DFT results

Calculations on rhombohedral Ta<sub>4</sub>Sn<sub>3</sub>CaO<sub>14</sub> [R-3m] with DFT-PBEsol yield a ΔE<sub>f</sub> of -2.51 eV/atom.
Calculations on the (10-11) surface of rhombohedral Ca<sub>2</sub>N (dicalcium nitride) [R-3m] (t<sub>film</sub> = 9.1 Å) with DFT (r2SCAN) yield a surface energy per unit area of 0.72 J/m2.
With DFT-PBE, we obtain for the (100) surface of tetragonal GeSiO<sub>4</sub> [P-42<sub>1</sub>m] (t<sub>film</sub> = 4.4 Å) a surface energy per unit area of 0.17 J/m2.
Calculations on a sheet of LaLuTe6 with DFT-PBE (remark: doubtful) yield a DOS near E<sub>F</sub> (about ±0.4 eV) of 0.269 states/eV per atom.
Calculations on N at the O position (N<sub>O</sub>) (site 3 of 5) in monoclinic NbTaO<sub>5</sub> [Pm] (with 10% nitrogen) with DFT-PBE yield a computed maximum gap around the Fermi energy of 0.261 eV and a computed energy gap between occupied and unoccupied states of 0.000 eV.
With SevenNet-0 (machine-learned potential), we obtain for FePdSn3Pb [C2] a ΔE<sub>f</sub> of -0.10 eV/atom.
With DFT-PBE, we obtain for the (11-20) surface of rhombohedral VTaC<sub>2</sub> [R-3m] (t<sub>film</sub> = 9.2 Å) a surface energy per unit area of 3.13 J/m2.
Calculations on the (11-20) surface of rhombohedral KLuS<sub>2</sub> (potassium lutetium sulfide) [R-3m] (t<sub>film</sub> = 4.0 Å) with DFT (r2SCAN) yield a mean nearest-neighbor separation of 2.707 angstrom, a slab thickness between the outermost nuclei of 2.410 angstrom and a minimum interatomic distance of 2.536 angstrom.
With HSE06@PBE, we obtain for MgSiN2 [R-3m] a computed VBM–CBM gap of 5.78 eV. Measurements on MgSiN2 (wurtzite-type superstructure, orthorhombic, Pna21) find a band gap of 5.6 eV (powder, X-ray absorption and emission spectroscopy).
With DFT-PBEsol, we obtain for tetragonal OsO<sub>2</sub> (osmium dioxide) [P4<sub>2</sub>/mnm] (remark: doubtful) a mean nearest-neighbor separation of 1.953 angstrom.
With HSE06@PBE, we obtain for trigonal AlGaN<sub>2</sub> [P3m1] a computed VBM–CBM gap of 4.20 eV.
Calculations on the (110) surface of xenotime YPO4 [I41/amd] (9.7 Å film) with DFT (LDA) yield a CBM depth below vacuum of 2.92 eV.
Calculations on a sheet of tetragonal AgI [P4/nmm] (1 layer) with hybrid DFT (HSE06) yield a computed VBM–CBM gap of 3.12 eV. Measurements on bulk AgI (wurtzite, P63mc) find a band gap of 2.8 eV (300 K).
With PBE+D3(BJ), we obtain for a 2D sheet of orthorhombic GaTeCl [Pnnm] (2 layers thick) a CBM depth below vacuum of 4.31 eV.
Calculations on orthorhombic AlYSi [Cmcm] with DFT (LDA) (remark: doubtful: it includes the strain energy of another functional's geometry) yield a ΔE<sub>f</sub> of -0.69 eV/atom.
With DFT-PBE, we obtain for cubic GeNiSi [F-43m] a lattice parameter a of 5.609 angstrom, a mass density of 6.000 g/cc, a mean nearest-neighbor separation of 2.429 angstrom and a minimum interatomic distance of 2.429 angstrom.
Calculations on the (110) surface of tetragonal NiCoFe<sub>2</sub> [P4/mmm] (t<sub>film</sub> = 6.1 Å) with DFT-PBEsol yield a net magnetization of 2.03 μ_B/atom.
With DFT (r2SCAN), we obtain for the (110) surface of tetragonal TlCsClI [P4mm] (t<sub>film</sub> = 10.3 Å) a valence band maximum below the vacuum level of 5.18 eV.
Calculations on the (010) surface of orthorhombic ZrCoH<sub>3</sub> (zirconium cobalt hydride) [Cmcm] (t<sub>film</sub> = 5.1 Å) with DFT-PBEsol yield a slab thickness between the outermost nuclei of 4.114 angstrom and a minimum interatomic distance of 1.536 angstrom.
Calculations on Bi at the Sn position (Bi<sub>Sn</sub>) in NaCl-type tin(II) telluride (site fraction 1/16) with DFT (r2SCAN) yield a lattice parameter a of 6.376 angstrom, an average nearest-neighbor distance at the 6-coordinate dopant site of 3.207 angstrom and a per-atom volume change ΔV/V<sub>0</sub> of 0.273 %.
With AM05, we obtain for a thin (001)-oriented layer of FeCo (thickness ≈ 8 Å, indexed as {110} in the underlying cubic cell) a net magnetization of 2.18 μ_B/atom.
Calculations on the (111) surface of fluorite-type nickel disilicide (t<sub>film</sub> = 15.6 Å) with DFT (LDA) yield a workfunction of 4.67 eV. As measured, NiSi2 (Fm-3m) has a work function of 5.03 eV.
Calculations on Mn at the Re position (Mn<sub>Re</sub>) in tetragonal AlRe<sub>2</sub> [I4/mmm] (site fraction 1/18) with SevenNet-l3i5 (machine-learned potential) yield a ΔE<sub>sub</sub> of -0.02 eV.
Calculations on Sn2PbCdZnSe5 [Cm] with DFT-PBE yield a mean atomic volume of 26.6 Å3/atom.